Computed values

crystal  space group  system  expt.  theory  remark  highest Γ-point phonon frequency [1/cm]
C11b MoGe₂  -  +1% (001) biaxial strain  -  PBE  without LO-TO splitting  255
rock salt MnO  Fm3̄m, cubic  -  highest zone-centre phonon = 262.1 cm⁻¹ (rock salt, paramagnetic, 300 K, inelastic neutron scattering)  PBE  not the ground state; doubtful; without LO-TO splitting  277